When C6H9BrN2Se2 [C2/c] (in the unit cell of C6H9BrN2S2) is calculated with r²SCAN+rVV10 (remark: doubtful), the hole mass (harmonic mean over directions) is 2.623 m_e.

We ran GGA-PBEsol on MgZrCo2 intermetallic [Fm-3m] ((110) biaxial strain, ε = +1.5%) and found that its density of states within about 0.2 eV of the Fermi level is 0.428 states/eV per atom, its mean Fermi velocity is 3.244 10⁵ m/s, its energy relative to the unstrained cell is 4.904 meV/atom and its mean in-plane stress, positive in tension is 3.721 GPa.

We ran MACE-MPA-0+D3(BJ) (machine-learned potential) on SnSi3O8 [C2] (+3% biaxial strain in the (001) plane) and found that its volume is 16 Å³ per atom.

We ran SevenNet-l3i5 (machine-learned potential) on lanthanum indium aluminum oxide (LaInAl2O6) [R32] and found that its formation energy is -2.7 eV per atom.

We ran optB86b-vdW on TiZnIn2 intermetallic [P4/mmm] and found that its volume is 19 Å³ per atom.

When nickel aluminum selenide (Ni6AlSe2) [I4mm] is calculated with revTPSS (remark: doubtful: the average over energy may be far from the value at the Fermi level itself, and can even change the other way), the density of states within about 0.2 eV of the Fermi level is 0.632 states/eV per atom.

We ran r2SCAN meta-GGA on Ag2 Cd1 Se2 Si1 Te2 [Fmm2] ((001) biaxial strain, ε = +1%) and found that its energy relative to the unstrained cell is 0.764 meV/atom and its mean in-plane stress, positive in tension is 0.453 GPa.

When ordered In0.625Ga0.375Te0.5Se0.5 [P3m1] ((0001) biaxial strain, ε = -1%) is calculated with r²SCAN+D3(BJ), the volume is 30 Å³ per atom.

We ran HSE06 hybrid DFT on rubidium barium cadmium sulfide (Rb2BaCd2S4) [C2/m] and found that its formation energy is -1.3 eV per atom.

We ran GGA-PBEsol on O5 Pr2 S2 Zr2 [I4/mmm] (pressurized to 7.5 GPa) and found that its change in volume is -5.118 %.

We ran GGA-PBEsol on Co2 Ga1 Ge1 Nb2 [Pmc2_1] (in the unit cell of Nb2Co2GeSi) and found that its density of states within about 0.4 eV of the Fermi level is 0.703 states/eV per atom.

We ran LMBJ on NaBaHgBi intermetallic [F-43m] ((111) in-plane biaxial strain of +1.5%, no out-of-plane cell relaxation) and found that its electron effective mass is 0.22 electron masses.

We ran DFT-LDA on C6HBr2N3O6 [C2] (pressurized to 1.5 GPa) and found that its calculated band gap is 2.2 eV.

When manganese germanide (Mn8Ge) [I4/mmm] is calculated with r²SCAN+rVV10, the density of states within about 0.2 eV of the Fermi level is 1.075 states/eV per atom.

When GdVO4 [P4/nbm] is calculated with optB88-vdW+U+SOC, the magnetic moment is 1.2 μB per atom.

We ran GGA-PBEsol on PtCo4Ni3 intermetallic [Pmm2] ((010) biaxial strain, ε = -2%) and found that its magnetic moment is 1.1 μB per atom.

When K2NiF4-type Ba2ZrO4 (uniaxially strained by +2% along [001]) is calculated with DFT-LDA, the volume is 16 Å³ per atom. When unstrained Ba2ZrO4 (I4/mmm) is measured, the volume is 17.16 Å³/atom (diffraction).

When lithium mercury thallium selenide (LiHg2TlSe4) [I-42m] is calculated with GGA-PBEsol (remark: doubtful: the gap is so narrow that the bands may be crossed or inverted), the calculated smallest direct gap is 0.069 eV.

When Li2TlAsS4 [I-42m] (+1.5% biaxial strain in the (100) plane, other dimensions held) is calculated with r2SCAN meta-GGA, the electron effective mass is 0.93 electron masses.

We ran GGA-PBEsol on Ge2 In2 La2 O1 [I4/mmm] and found that its elastic constant C33 is 158.2 GPa, its elastic constant C44 is 24.22 GPa, its Poisson's ratio (Hill average) is 0.272, its longitudinal speed of sound in a polycrystal is 4.108 km/s, its transverse speed of sound in a polycrystal is 2.298 km/s and its elastic Debye temperature is 267.6 K.

We ran BEEF-vdW on Ta2Nb2Ru5Co intermetallic [P-1] and found that its density of states within about 0.4 eV of the Fermi level is 0.662 states/eV per atom.

We ran GGA-PBEsol on Cd3 S2 Te4 Zn3 [P3m1] (remark: without LO-TO splitting) and found that its highest zone-center phonon is 307 cm⁻¹.

When TiNi4Al5 intermetallic [P4/mmm] ((001) biaxial strain, ε = -1%) is calculated with HSE12, the calculated band gap is 0.0 eV.

When ZrCoGa5 [P4/mmm] is calculated with LDA (VWN), the density of states within about 0.2 eV of the Fermi level is 0.382 states/eV per atom.

When C1 Na1 O5 Pu1 [P6_3/mmc] ((11-20) biaxial strain, ε = +3.6%) is calculated with LDA+U, the largest spin moment on one atom is 2.388 μB.

When tantalum tin sulfide (Ta2SnS6) [P-1] is calculated with rVV10, the density is 5.311 g/cm³, the mean distance to the nearest neighbour is 2.426 Å, the lattice constant a is 7.235 Å, the lattice constant b is 7.507 Å and the lattice constant c is 8.091 Å.

We ran r2SCAN meta-GGA on magnesium lanthanum iridium germanide (MgLaIrGe2) [I-4m2] (+3.6% [001] uniaxial strain, lateral dimensions fixed) and found that its mean distance to the nearest neighbour is 2.737 Å, its shortest distance from Ge to its first shell of neighbours is 2.606 Å and its longest distance from Ge to its first shell of neighbours is 2.685 Å.

We ran GGA-PBEsol on Ru6AlSi [P4/mmm] and found that its density of states within about 0.2 eV of the Fermi level is 1.594 states/eV per atom.

We ran GGA-PBEsol on ordered Ba0.5Sr0.5TlI3 [R3] (uniaxially strained by +1.5% along [0001]) and found that its hole mass (harmonic mean over directions) is 0.846 m_e, its median energy of the optical transitions is 5.527 eV, its energy relative to the unstrained cell is 0.153 meV/atom and its uniaxial stress, positive in tension is 0.081 GPa.

When ordered Cd0.75Zn0.25S0.25Se0.75 [P3m1] (+1.5% [1-100] uniaxial strain, lateral dimensions fixed) is calculated with PBE0-1/3, the calculated smallest direct gap is 2.750 eV.

When Al4 Ga2 N3 P3 [Cm] is calculated with r2SCAN meta-GGA, the electron effective mass is 0.29 electron masses.

We ran vdW-DF-cx on KCdCO3H [P-6m2] and found that its volume is 13 Å³ per atom.